According to r2SCAN-L, rock-salt InP (-1% biaxial strain in the (001) plane) has a V/N of 20.6 Å3/atom. Experimentally, unstrained InP (F-43m) has a volume of 25.27 Å³/atom (diffraction). At the MACE-MPA-0 (machine-learned potential) level, K2LaRuO6 [Fm-3m] shows a V/N of 15.7 Å3/atom. According to DFT (PBEsol), Sc4CSeS2 [Fmmm] has a V/N of 16.7 Å3/atom. According to optB88-vdW, Ca2PdGa3Al4 [P-4m2] has a V/N of 20.0 Å3/atom. At the PET-OMAD-S (machine-learned potential) level, Ag7Ge [Fm-3m] shows a V/N of 16.7 Å3/atom. At the DFT (PBEsol) level, Y4RuNi3 [I4/mmm] (-0.75% biaxial strain in the (001) plane) shows a V/N of 18.5 Å3/atom. According to optB88-vdW, InGaSeTe [P-6m2] has a V/N of 31.0 Å3/atom. According to r2SCAN-L, Mg3MoN3 [Cmcm] has a V/N of 11.4 Å3/atom. According to r2SCAN+D3(BJ), TaPt2S2Se4 [P3m1] (+2% uniaxial strain along [11-20]) has a V/N of 21.3 Å3/atom. According to DFT (r2SCAN), Ba2SnTiO6 [Fm-3m] has a V/N of 13.4 Å3/atom. According to DFT (r2SCAN), B2 TiAu [Pm-3m] has a V/N of 17.3 Å3/atom. As measured, it has a volume of 17.23 Å³/atom (diffraction). According to DFT (r2SCAN), ZrTaTi2Si4 [Pmmm] has a V/N of 15.7 Å3/atom. According to BEEF-vdW, Ir7Ag [Fm-3m] has a V/N of 15.0 Å3/atom. According to hybrid DFT (HSE06), Ca4CoNi3Ga8 [Cm] has a V/N of 18.1 Å3/atom. According to hybrid DFT (HSE06), Al4CO4 [Cmc2_1] has a V/N of 12.4 Å3/atom. Measurements on Al4CO4 (Cmc21) find a volume of 12.46 Å³/atom (diffraction). At the PET-OMat-S+D3(BJ) (machine-learned potential) level, In3GaN4 [R-3m] (at 5 GPa) shows a V/N of 11.6 Å3/atom. At the DFT (r2SCAN) level, LiLuNiSi [F-43m] shows a V/N of 14.1 Å3/atom. At the hybrid DFT (HSE06) level, Co2PdSiO4 [Fmm2] shows a V/N of 11.9 Å3/atom. According to DFT (PBEsol), Ti5Te6Se2 [C2/m] has a V/N of 23.8 Å3/atom. According to optB86b-vdW, ZrPd7 [Fm-3m] (at 3 GPa) has a V/N of 15.2 Å3/atom. At the DFT (r2SCAN) level, Y6NbSe12 [R-3] (-3% biaxial strain in the (0001) plane) shows a V/N of 26.0 Å3/atom. At the DFT (r2SCAN) level, TiVB2 [Pmc2_1] (at 15 GPa) shows a V/N of 9.3 Å3/atom. According to r2SCAN+rVV10, MnFe2Pb3 [Cmmm] has a V/N of 20.9 Å3/atom. According to r2SCAN+D3(BJ), CaCuAsF [P4/nmm] (+0.5% uniaxial strain along [100]) has a V/N of 16.0 Å3/atom. At the PET-OMat-S (machine-learned potential) level, Ti5Rh4Pt [P4/mmm] shows a V/N of 15.1 Å3/atom. According to r2SCAN+D3(BJ), C4H10Se [P2_1] (at 2 GPa) has a V/N of 8.1 Å3/atom. At the DFT (r2SCAN) level, Ti5Fe [Cmmm] shows a V/N of 15.7 Å3/atom. According to DFT (PBEsol), GeSiC [Ima2] (at 3 GPa) has a V/N of 13.1 Å3/atom. According to DFT (r2SCAN), SrMg4Ag5 [P4/mmm] has a V/N of 20.1 Å3/atom. At the PET-OMat-S (machine-learned potential) level, CrMo2SiN2 [P4mm] shows a V/N of 11.0 Å3/atom. At the DFT (PBEsol) level, In3AlNP3 [Amm2] shows a V/N of 21.1 Å3/atom. At the HSE06+D3 level, CFN [I4mm] (at 2 GPa) shows a V/N of 14.5 Å3/atom.